First-principles data

Crystal; Space group; System; Functional; Remark; Result; lab value
tetragonal intermetallic MnPtFe₆; P4/mmm; -; MACE-MPA-0 (machine-learned potential); without LO-TO splitting; maximum zone-center phonon frequency (no LO-TO splitting) 211 1/cm; -
tetragonal calcium ruthenium trioxide; I4/mcm; on the lattice of SrRuO3; WC; -; "N(E) within ~0.2 eV of EF 0.652 states/eV per atom; DOS spin polarization near EF -27.72 %; highest spin moment of any atom 1.091 μ_B"; -
tetragonal B₃P₂As; I-4m2; +0.5% uniaxial strain along [100]; GFN1-xTB (tight binding); without LO-TO splitting; maximum zone-center phonon frequency (no LO-TO splitting) 761 1/cm; -
tetragonal Cd₅Se₄Te; I-4m2; -; PET-MAD-S 1.6 (machine-learned potential); -; bulk modulus K 45 GPa; -
trigonal intermetallic ZnAl₂; P-3m1; -; PET-OMat-S (machine-learned potential); -; E_f 0.0 eV/atom; -
α-BeCl2; Ibam; -; PBE+D3(BJ); -; average volume per atom 22 Å³ per atom; volume = 22.58 Å³/atom (diffraction)
FeBF5; P4/n; -; DFT-r2SCAN; -; highest spin moment of any atom 3.700 μ_B; -
ScZn2Te3F; P-6m2; -; optB88-vdW; -; N(E) within ~0.2 eV of EF 0.163 states/eV per atom; -
monoclinic VPbAs₂Cl₂; P2/m; at 0.5 GPa; DFT-HSE06; -; highest spin moment of any atom 1.443 μ_B; -
Cs2TaNbO6; Pmm2; -; MACE-MPA-0 (machine-learned potential); -; average volume per atom 19 Å³ per atom; -
tetragonal intermetallic TiTaRu₂; P4/mmm; -; DFT-PBE; -; "mass per unit volume 11.72 g/cc; nearest-neighbor distance averaged over all atoms 2.690 Å; unit-cell edge length a 3.097 Å; lattice parameter c 6.364 Å; average nearest-neighbor distance at the 14-coordinate Ta site 2.907 Å"; -
trigonal MgCd₂Hg₃S₆ (magnesium cadmium mercury sulfide); P3m1; -; SevenNet-l3i5 (machine-learned potential); without LO-TO splitting; maximum zone-center phonon frequency (no LO-TO splitting) 325 1/cm; -